{"formula": "AlInO3", "sg": "Pm-3m", "xc": "WC", "volume [A^3/atom]": 10}
{"formula": "Au4N3Br2Cl", "sg": "C2", "case": "+1.5% strain applied along the [100] axis", "xc": "r2SCAN", "remark": "doubtful", "electronic DOS in a window of about ±0.2 eV centered on the Fermi energy [states/eV per atom]": 0.188}
{"formula": "MoSeTe", "sg": "R3m", "case": "[1-100], [0001] shear strain component = +4.5%", "xc": "GW (G₀W₀@PBEsol)", "calculated band gap [eV]": 0.8}
{"formula": "YbC6", "sg": "P63/mmc", "xc": "PBEsol", "remark": "without LO-TO splitting", "highest phonon wavenumber at q = 0 (without LO–TO splitting) [cm⁻¹]": 1505, "experiment": "highest zone-centre phonon = 1515 cm⁻¹ (stage-1 graphite intercalation compound, 300 K, micro-Raman)"}
{"formula": "Sn2InAgLi4", "sg": "R-3m", "case": "+1.5% strain applied along the [11-20] axis", "xc": "PBE", "electronic DOS in a window of about ±0.2 eV centered on the Fermi energy [states/eV per atom]": 0.337, "strain-induced change in total energy [meV per atom]": 0.635, "applied uniaxial stress (σ > 0 for tension) [GPa]": 0.757}
{"formula": "Co3Li4OF8", "sg": "Cm", "xc": "WC", "largest single-site spin moment (m_max) [Bohr magnetons]": 2.670}
{"formula": "AuCoZr4", "sg": "I422", "xc": "PBEsol", "ΔE_f [eV per atom]": -0.3}
{"formula": "AgCdInSb2", "sg": "Cmc21", "case": "-1% biaxial strain in the (001) plane", "xc": "PBE+SOC", "electronic DOS in a window of about ±0.2 eV centered on the Fermi energy [states/eV per atom]": 0.355}
{"formula": "GaIn2P3", "sg": "P3m1", "xc": "PBE+D3(BJ)", "ΔE_f [eV per atom]": -0.3}
{"formula": "Pt6Ge2Si", "sg": "P-62m", "case": "+2% strain applied along the [1-100] axis", "xc": "PBE", "electronic DOS in a window of about ±0.2 eV centered on the Fermi energy [states/eV per atom]": 0.222, "strain-induced change in total energy [meV per atom]": 1.630, "applied uniaxial stress (σ > 0 for tension) [GPa]": 1.669}
{"formula": "Al2FeZr3C", "sg": "Fd-3m", "xc": "PBE", "ΔE_f [eV per atom]": -0.6}
{"formula": "tetragonal ZrO2", "case": "+1% strain applied along the [001] axis", "xc": "rigid-ion Morse (force field)", "remark": "doubtful", "volume [A^3/atom]": 11, "experiment": "unstrained ZrO2 (P42/nmc): volume = 11.16 Å³/atom (diffraction)"}
{"formula": "Ni3Co2Si10", "sg": "R-3m", "case": "+1.5% strain applied along the [0001] axis", "xc": "LDA", "volume [A^3/atom]": 13}
{"formula": "GeSiO4", "sg": "P63", "xc": "HSEsol", "calculated minimum direct band gap [eV]": 6.168}
{"formula": "SnSSe", "sg": "P3m1", "case": "lattice fixed to that of GeSSe", "xc": "MACE-MPA-0+D3(BJ) (machine-learned potential)", "bulk elastic modulus [GPa]": 64}
{"formula": "KGeI2Br", "sg": "P4/mmm", "xc": "SevenNet-0 (machine-learned potential)", "bulk elastic modulus [GPa]": 19}